With r²SCAN+rVV10, we obtain for Ag4Cu4Bi3Sb (P-43m, cubic) (remark: doubtful: it includes the strain energy of another functional's geometry) a mixing enthalpy with respect to F-43m AgCuSb and F-43m AgCuBi of -0.038 meV per atom.
With PET-OMat-S (machine-learned potential), we obtain for CsCl-type CoSi (Pm-3m) (+6.75% shear strain between [001] and [110]) (remark: without LO-TO splitting) a highest Γ-point phonon frequency of 339 1/cm. In experiments on unstrained CoSi (B20 cubic, P213), the highest zone-centre phonon is 423.4 cm⁻¹ (single crystal, 40 K, inelastic neutron scattering).
With PBEsol+DMFT, we obtain for VAu (P4/nmm) (on the lattice of TiAu) a largest persistent d-electron local moment in the paramagnet of 0.991 μ_B, a highest instantaneous on-site magnetic moment of the d electrons of 2.190 μ_B and a m*/m_band of 2.063.
With r²SCAN+D3(BJ), we obtain for black phosphorus (P) (strained +4.5% in shear between [100] and [001]) a minimum optical phonon frequency ω_min at the Γ point (imaginary modes negative) of 132.6 1/cm.
Calculations on Ba2TlTaO6 (Fm-3m) with r²SCAN (remark: without LO-TO splitting) yield a highest Γ-point phonon frequency of 811 1/cm.
Calculations on AgPbAlTe3 (Cm, monoclinic) with PBEsol (remark: without LO-TO splitting) yield a highest Γ-point phonon frequency of 316 1/cm.
Calculations on CuAlF6 (R-3, rhombohedral) with SevenNet-0 (machine-learned potential) yield a K0 of 32 GPa.
With PBEsol, we obtain for BeGePAs (Cc, monoclinic) a K0 of 82 GPa.
Calculations on Fr2MoAgI6 (Fm-3m, cubic) with PBEsol (remark: without LO-TO splitting) yield a highest Γ-point phonon frequency of 174 1/cm.
With rSCAN, we obtain for NbPdSi (P63/mmc) a volume of 15 A^3/atom.
Calculations on Lu2YBiO6 (R3, rhombohedral) with HSE06 yield a calculated band gap of 4.3 eV.
Calculations on Al2BNP2 (Cm, monoclinic) with PBEsol yield a minimum optical phonon frequency ω_min at the Γ point (imaginary modes negative) of 158.5 1/cm.
Calculations on MgZn2O3 (I4/mmm, tetragonal) (at 3 GPa) with GW (G0W0 from r²SCAN) yield a calculated Eg^dir of 4.803 eV. Measurements on MgZn2O3 (alloy, P63mc) find a band gap of 3.99 eV (film, optical transmission).
Calculations on LiCa2NTe (P4/mmm, tetragonal) with revTPSS yield a calculated band gap of 0.4 eV.
Calculations on MgScPtZn (F-43m, cubic) with r²SCAN+rVV10 yield an electronic density of states near the Fermi level (within about 0.2 eV) of 0.484 states/eV per atom and an avg. Fermi velocity vF of 6.608 10⁵ m/s.
With r²SCAN, we obtain for CsRbCa2Sb2 (P4mm) a formation energy from the elements of -1.0 eV atom⁻¹.